Computed values

Q: What does HSE give for Au6Sn5 [C2/c] (+0.75% biaxial strain in the (001) plane)?
A: The computed energy band gap is 0.0 eV.

Q: What does r²SCAN give for Y₃Ni₂MnAl₃ [P6̄2m] (spins parallel)?
A: The computed energy band gap is 0.0 eV.

Task: estimate the HSE result for Sr₃Ga₃Ge₂TaO₁₄ [P321] (+3% biaxial strain in the (0001) plane).
Answer: computed energy band gap 5.2 eV

Q: What does TPSSh give for BaZn₂As₂ [P3̄m1] (-1% biaxial strain in the (0001) plane)?
A: The computed energy band gap is 0.9 eV.
Experiment gives unstrained BaZn2As2 (tetragonal ThCr2Si2-type (beta), I4/mmm) a band gap of 0.23 eV (ceramic, four-probe dc conductivity).

Task: estimate the HSE result for SnGe₅SeTe₅ [Cm] (-3% uniaxial strain along [001]).
Answer: computed energy band gap 0.4 eV

Task: estimate the MS1 result for TiW₆Al [R3̄m].
Answer: computed energy band gap 0.0 eV

Task: estimate the HSE result for Y₄PdAu₂Zn [R3̄m] (-1% uniaxial strain along [11-20]).
Answer: computed energy band gap 0.0 eV

Q: What does r²SCAN+SOC give for HfPd6Al [Amm2]?
A: The computed energy band gap is 0.0 eV.

Q: What does HISS+SOC give for Pb₂Zn₂SSe₃ [R3m]?
A: The computed energy band gap is 0.9 eV.

Q: What does HSE give for YZr₈ [P6/mmm] (on the lattice of ScZr8)?
A: The computed energy band gap is 0.0 eV.

Task: estimate the WC result for Sn₃Cd₃STe₅ [Cm].
Answer: computed energy band gap 0.0 eV

Task: estimate the rMGGAC result for 2H-AgAlO₂ (+3.6% shear strain between [11-20] and [1-100]).
Answer: computed energy band gap 2.0 eV
Experiment gives AgAlO2 (Pna21) an optical gap of 2.8 eV (give or take 0.1, at an unstated temperature, by diffuse reflectance, on a powder).

Q: What does GLLB-SC give for LiNbO3-type ZnTiO3 [R3c] (+2.25% shear strain between [0001] and [1-100])?
A: The computed energy band gap is 5.1 eV.
Experiment gives unstrained ZnTiO3 (R-3) a band gap of 3.1 eV.

Task: estimate the rev-vdW-DF2 result for Sc₂SnGeO₅ [P3m1].
Answer: computed energy band gap 0.2 eV

Task: estimate the GGA-PBEsol result for ZnSn2O5 [C2/c] (on the lattice of ZnGe2O5).
Answer: computed energy band gap 1.5 eV

Task: estimate the r²SCAN result for FePd₃Ni₄ [Immm].
Answer: computed energy band gap 0.0 eV